With HSE06 hybrid DFT, we obtain for zinc-blende MnTe (remark: not the ground state) a cell volume per atom of 33.1 Å3/atom. As measured, MnTe (P63/mmc) has a volume of 25.20 Å³/atom (diffraction).
Calculations on AgNCO (P21/m) (-3% uniaxial strain along [100]) with r2SCAN+D3(BJ) yield a largest Ag–ligand distance in the first coordination shell of 2.115 Å and a mean transverse normal strain of 0.769 %.
Calculations on Cu3 In1 Zr4 (P4/mmm) with r2SCAN meta-GGA yield a cell volume per atom of 18.3 Å3/atom.
Calculations on Ge1 Ni1 Ti1 (Pnma) (+0.75% biaxial strain in the (001) plane) with PET-OMat-S+D3(BJ) (machine-learned potential) (remark: without LO-TO splitting) yield a highest-frequency Γ mode without LO–TO splitting of 320 cm-1.
With HSE06 hybrid DFT, we obtain for ordered Hg0.5Cd0.5S0.5Se0.5 (P6_3mc) a computed Eg of 0.74 eV.
Calculations on NbMo4Pt2Ru (P-4m2) with HISS yield a mean density of states in a window of roughly ±0.2 eV centred on EF of 0.280 states/eV per atom.
Calculations on ordered MgSnSe1.5Te0.5 (Cm) (-2% biaxial strain in the (100) plane) with DFT (PBEsol) yield a cell volume per atom of 24.3 Å3/atom.
With MS2, we obtain for PtNi2Al3 (P4/mmm) a cell volume per atom of 12.5 Å3/atom.
With DFT (PBEsol), we obtain for Al3P2Sb (Cm) a cell volume per atom of 23.1 Å3/atom.
With optB88-vdW, we obtain for BaAg2Sn3 (P6/mmm) a cell volume per atom of 27.6 Å3/atom.
Calculations on Ag4 As1 O12 P1 Ta2 (P1) with WC (remark: doubtful: it includes the strain energy of another functional's geometry) yield a formation enthalpy of -1.58 eV/atom.
With DFT (PBEsol), we obtain for C1 W2 (Pnnm) a cell volume per atom of 12.3 Å3/atom.
Calculations on MnBeZn2O4 (I-42m) (-2.4% uniaxial strain along [110]) with CAM-B3LYP yield a computed Eg of 5.50 eV.
With r2SCAN meta-GGA, we obtain for C1 O1 Ta4 (C2/m) (remark: without LO-TO splitting) a highest-frequency Γ mode without LO–TO splitting of 653 cm-1.
Calculations on Co2 P2 Zr1 (P-3m1) (+2% uniaxial strain along [11-20]) with r2SCAN meta-GGA yield a mean transverse normal strain of -0.607 %.
Calculations on Ag1 Co7 (Fm-3m) with DFT-LDA yield a cell volume per atom of 10.8 Å3/atom.